PBE gives PbGe7 (space group No. 25) a formation energy from the elements of 0.12 eV atom⁻¹. HSE06 gives MnNBr (space group No. 65) (at 6 GPa) a computed E_g of 0.00 eV. MS2 predicts that ScPb2NbO6 (space group Pmm2) (remark: doubtful) has a reciprocal of the direction-averaged inverse hole effective mass of 0.538 m0. WC predicts that Li2PbWO6 (space group No. 83) (remark: doubtful: the gap is so narrow that the bands may be inverted) has an electron effective mass m* of 0.21 m0. Measurements on GeO2 (P3221) find a volume of 13.54 Å³/atom (298 K, diffraction). LDA predicts that quartz-type GeO2 has an atomic volume of 12.9 Å³ per atom. LDA gives L10 FePt (+0.5% biaxial strain in the (001) plane) (remark: without LO-TO splitting) a highest-frequency Γ mode without LO–TO splitting of 239 1/cm. rSCAN predicts that BiNbO4 (space group Cmmm) has a reciprocal of the direction-averaged inverse hole effective mass of 0.373 m0. LAK gives stannite-type Cu2ZnSnS4 (+0.8% uniaxial strain along [001]) a computed E_g^dir of 0.626 eV. RPBE predicts that SnSi (space group Pmma) (-3% biaxial strain in the (010) plane) has an electronic density of states near the Fermi level (within about 0.2 eV) of 0.166 states/eV per atom. LDA gives ordered ZrGe0.5Si0.5O4 (space group No. 82) an atomic volume of 9.9 Å³ per atom. PBE gives ordered In0.75Ga0.25Sb (space group No. 215) (remark: doubtful) a lowest zone-center optical phonon frequency (negative if imaginary) of 39.09 1/cm. CHGNet 0.3.0 (machine-learned potential) gives ordered PtPdGe0.5Si1.5 (space group No. 6) (-3.6% uniaxial strain along [100], other dimensions held) an energy relative to the unstrained structure of 10.14 meV atom⁻¹ and a uniaxial stress (+ tensile, − compressive) of -6.139 GPa.